Computed values

r2SCANh run on FeGeO6H6 (space group No. 1) finished: net magnetic moment μ = 0.14 μB per atom
r2SCAN+D4 run on PtHg2 intermetallic (space group No. 123) finished: lattice parameter a = 4.741 angstrom, c-axis lattice parameter = 2.948 angstrom; vs experiment: a = 4.675, c = 2.918 Å (PtHg2 type, tetragonal)
B3LYP run on Ce15B8N25 (space group No. 167) finished: calculated bandgap energy = 0.81 eV
G0W0@r2SCAN run on layered lithium cobalt oxide, structure from r2SCAN with a Hubbard U correction finished: calculated minimum vertical gap between the valence and conduction bands = 2.96 eV
DFT (PBE) run on Bi4Si3O12 (space group I-43d) finished: E_f = -2.00 eV atom⁻¹
BLYP run on defect chalcopyrite zinc thiogallate (space group No. 82) finished: E_f = -0.76 eV atom⁻¹
hybrid DFT (HSE06) run on α-gallium fluoride finished: calculated minimum vertical gap between the valence and conduction bands = 7.45 eV; vs experiment: band gap 9.6 eV (rhombohedral)
AM05 run on calcite calcium carbonate finished: bulk elastic modulus = 76 GPa; vs experiment: bulk modulus 76.1 GPa (Brillouin spectroscopy)
DFT (LDA) run on δ′-Al3Li finished: bulk elastic modulus = 70 GPa
r2SCAN+rVV10 run on ThOTe (thorium oxytelluride) (space group No. 129) finished: atomization energy per atom = 6.84 eV atom⁻¹
G0W0@r2SCAN, plus r2SCAN's shift by spin-orbit coupling run on YAH (yttrium orthoaluminate), at the r2SCAN geometry finished: calculated bandgap energy = 6.19 eV
optB88-vdW run on chalcopyrite-type zinc silicon phosphide finished: E_f = -0.34 eV atom⁻¹; vs experiment: formation enthalpy -123.9 kJ/mol
DFT (PBE) run on CuP2 (space group P21/c) finished: volume per atom = 16.3 Å3/atom; vs experiment: volume 16.14 Å³/atom (diffraction)
B3LYP run on Cu6Sn5 intermetallic (space group No. 15) finished: lattice parameter a = 11.302 angstrom, cell parameter along the b axis = 7.450 angstrom, c-axis lattice parameter = 10.136 angstrom, crystallographic angle β = 98.85 degrees; vs experiment: a = 11.022, b = 7.282, c = 9.827 Å (on the paper's own axes)
DFT (r2SCAN) run on chalcopyrite cadmium silicon phosphide (remark: the highest of several in any direction) finished: long-wavelength LO phonon frequency ωLO = 502 cm-1
r2SCAN+rVV10 with independent particles and HSE06's gap run on alpha-CsCl (space group Pm-3m), on the r2SCAN+rVV10 structure finished: high-frequency dielectric constant ε∞ = 2.84; vs experiment: electronic permittivity 2.6